DFT results

Calculations on tetragonal CsZn4PAs2 in P4/mmm with r²SCAN yield a lattice constant a of 4.133 Å, a lattice constant c of 10.57 Å, a density of 5.293 g/cm³, a mean distance to the nearest neighbour of 2.652 Å and a mean distance from Zn to its 4 nearest neighbours of 2.532 Å. Calculations on tetragonal Sr2Au4Al3Ge in P-4m2 with r²SCAN yield a lattice constant a of 4.511 Å and a lattice constant c of 10.46 Å. In experiments on SmMnSi (P4/nmm), a = 4.044, c = 7.159 Å (polycrystal, powder X-ray diffraction). With GGA-PBEsol, we obtain for tetragonal SmMnSi in P4/nmm a lattice constant a of 3.913 Å, a lattice constant c of 7.208 Å, a density of 7.023 g/cm³, a mean distance to the nearest neighbour of 2.578 Å and a shortest distance between two atoms of 2.370 Å. Calculations on Cr substituting for Mo in scheelite-type CaMoO4 in I41/a (1 in 4) with r²SCAN yield a lattice constant a of 5.201 Å, a lattice constant c of 11.46 Å, a mean distance from the doped site to its 4 nearest neighbours of 1.665 Å and a change in volume per atom of -0.784 %. Calculations on the Te_P defect (site 3 of 4) in tetragonal Hf4Ni3P8 in P-4m2 (6.25% Te-doped) with r²SCAN yield a lattice constant a of 3.586 Å, a lattice constant c of 17.73 Å, a mean distance from the doped site to its 2 nearest neighbours of 2.458 Å and a change in volume per atom of 2.884 %. With r²SCAN, we obtain for As substituting for P in Hf4FeP in P4/mcc (1 in 4) a lattice constant a of 6.262 Å, a lattice constant c of 5.566 Å, a mean distance from the doped site to its 10 nearest neighbours of 2.807 Å and a change in volume per atom of 1.008 %. Calculations on tetragonal Mg6In2N in P4/mmm with r²SCAN yield a lattice constant a of 4.384 Å and a lattice constant c of 8.944 Å. With r²SCAN, we obtain for the Sn_C defect in trigonal Si4CGe3 in P3m1 (1 out of 4) a lattice constant a of 3.819 Å, a lattice constant c of 12.46 Å, a mean distance from the doped site to its nearest neighbour of 2.506 Å and a change in volume per atom of 6.367 %. With r²SCAN, we obtain for triclinic Pb8S4Se3Te in P-1 a lattice constant a of 4.329 Å, a lattice constant b of 7.486 Å and a lattice constant c of 15.01 Å. Calculations on the Ge_Sb defect in triclinic La3SbO3 in P-1 (1 out of 4) with r²SCAN yield a lattice constant a of 4.038 Å, a lattice constant b of 7.294 Å, a lattice constant c of 11.18 Å, a mean distance from the doped site to its 21 nearest neighbours of 3.794 Å and a change in volume per atom of -0.438 %. With r²SCAN, we obtain for tetragonal Y3NbRu4 in P4/mmm a lattice constant a of 3.301 Å and a lattice constant c of 13.58 Å. Calculations on cubic Ti3Ga2O in P4132 with r²SCAN yield a lattice constant a of 6.823 Å. Calculations on tetragonal BaRhIrSn2 in I-4m2 with r²SCAN yield a lattice constant a of 4.486 Å, a lattice constant c of 12.03 Å, a density of 9.192 g/cm³, a mean distance to the nearest neighbour of 2.808 Å and a shortest distance between two atoms of 2.614 Å. With r²SCAN, we obtain for the Zr_Cd defect in hawleyite (cadmium sulfide) (1 out of 16) a lattice constant a of 5.899 Å, a mean distance from the doped site to its 4 nearest neighbours of 2.514 Å and a change in volume per atom of 1.115 %. In experiments on PuOF (P4/nmm), a = 4.05, c = 5.72 Å (PbFCl type). In experiments on PuOF (tetragonal), the density is 9.76 g/cm³ (293 K). Calculations on tetragonal plutonium oxyfluoride in P4/nmm with GGA-PBEsol yield a lattice constant a of 3.911 Å, a lattice constant c of 5.638 Å, a density of 10.74 g/cm³, a mean distance to the nearest neighbour of 2.376 Å and a mean distance from O to its 4 nearest neighbours of 2.293 Å. With r²SCAN, we obtain for the S_O defect (site 1 of 4) in monoclinic YIrO4 in P21/c (1 out of 32) a lattice constant a of 7.639 Å, a lattice constant b of 5.366 Å, a lattice constant c of 7.334 Å, a mean distance from the doped site to its 3 nearest neighbours of 2.549 Å and a change in volume per atom of 2.193 %.